DFT results

Y₃Si₂C₂ (#139), same cell size and shape as U₃Si₂C₂ | PBEsol | lowest zone-center optical phonon frequency (negative if imaginary) 86.50 cm-1
CuAl₆ (#139), under biaxial strain of -0.75% in the (001) plane | r2SCAN | a-axis length 2.790 Å | c 27.01 Å | theoretical density 3.560 g/cc | average nearest-neighbor distance 2.703 Å | shortest Cu–X distance (X in the first shell) 2.587 Å | longest Cu–neighbour distance in the first coordination sphere 2.790 Å
Rb2KAg3Bi2 (R-3m) | MACE-MPA-0 (machine-learned potential) | volume 35.5 Å^3/atom
Li₂HgBr₄ (#82) | LDA | calculated VBM–CBM gap 2.37 eV
Pd5PbSb (P4/mmm) | LDA | volume 17.0 Å^3/atom
TiPtNiCd (#119), same cell size and shape as TiPtNiZn | LAK | calculated VBM–CBM gap 0.00 eV
Ca₂Co₃Au (#166) | LDA (remark: without LO-TO splitting) | maximum zone-center phonon frequency (no LO-TO splitting) 251 cm-1
Ta₂Co₂AlAs (#122), same cell size and shape as Ta₂Co₂AlSb | HSE06 | calculated lowest direct band-gap energy E_dir 1.266 eV
ordered In₀.₅Al₀.₅P₀.₂₅As₀.₇₅ (#65) | WC | calculated VBM–CBM gap 0.00 eV
magnesium cyanamide (#166), under biaxial strain of -0.5% in the (11-20) plane | r2SCAN (remark: doubtful) | CBM effective mass 0.95 m_0
YRuIr (#74) | PET-MAD-S 1.6 (machine-learned potential) | volume 17.8 Å^3/atom
TaRh₂B₄ (#71) | PBEsol | incompressibility 321 GPa
C₁₄H₈S₂ (#14) | evGW0@r²SCAN | calculated lowest direct band-gap energy E_dir 4.621 eV; vs experiment: optical gap = 3.25 eV (powder, absorption edge in diffuse reflectance)
silicon telluride (#162), applied [1-100]–[11-20] shear of +2.25% | LDA | DOS within ~0.2 eV of EF 0.372 states/eV per atom
YLuN₂ (#164) | rSCAN | calculated lowest direct band-gap energy E_dir 0.953 eV
MgZnSiO₄ (#8) | MACE-MPA-0+D3(BJ) (machine-learned potential) | Voigt–Reuss–Hill shear modulus 62.60 GPa | polycrystalline Young's modulus (Hill) 167.2 GPa | Poisson's ratio (Voigt–Reuss–Hill average) 0.335 | vL (polycrystal) 7.780 km/s | isotropic aggregate VS 3.875 km/s | elastic Debye temperature θD 594.1 K
NiPtBi2O8 (P2/m) | PBEsol+DMFT | max. long-lived d moment (PM state) 1.538 Bohr magnetons | maximum equal-time d-shell moment 1.707 Bohr magnetons
PtCu3 (Pm-3m), -1% biaxial strain in the (110) plane | PBEsol | volume 12.2 Å^3/atom
AlB2-type niobium diboride (#191), applied [11-20]–[0001] shear of +3% | r2SCAN | average nearest-neighbor distance 1.998 Å | shortest B–X distance (X in the first shell) 1.792 Å | longest B–neighbour distance in the first coordination sphere 1.792 Å
Ru₃MoN₂ (#156) | AM05 | volume 11.0 Å^3/atom
Ba₂CaAs₂ (#36) | PBEsol | hole effective mass mh* harmonically averaged over directions 0.450 m_0
Cu₄P₃S₄ (#2), under biaxial strain of -0.8% in the (001) plane | HSE06 | calculated VBM–CBM gap 2.02 eV
Mg3Ga2O6 (R3m), on the lattice of Mg3In2O6 | r²SCAN+rVV10 | CBM effective mass 0.27 m_0
Ti₅Cu₆Al (#71) | r2SCAN | volume 14.0 Å^3/atom
Ni₃Cu₇ (#8) | EAM (force field) | volume 11.7 Å^3/atom
VNbO5 (P4/nmm) | HSE06+D3 | calculated VBM–CBM gap 2.99 eV
CsRbCdFeH6 (P3m1) | r2SCAN | incompressibility 24 GPa
Ca3Au2Mg2Sb4 (P-3m1) | r2SCAN | volume 27.0 Å^3/atom
FeCo₃ (#123) | PBEsol (remark: not the ground state) | DOS within ~0.4 eV of EF 1.595 states/eV per atom | near-EF spin polarization -10.71 % | largest local spin magnetic moment μ_spin 2.391 Bohr magnetons | MCA energy (positive for easy-axis anisotropy) -0.036 meV/atom | MAE per unit volume (positive for easy-axis anisotropy) -0.557 MJ/m³ | mL (most magnetic element) 0.058 Bohr magnetons
SnSi3C2Ge2 (Cm), at 1.5 GPa | LDA | volume 15.5 Å^3/atom
ordered Sr₀.₅Ba₀.₅O₂ (#12) | r2SCAN | formation energy from the elements -2.13 eV per atom
W₂PtAl₃ (#166) | HSE06 | lowest zone-center optical phonon frequency (negative if imaginary) 97.23 cm-1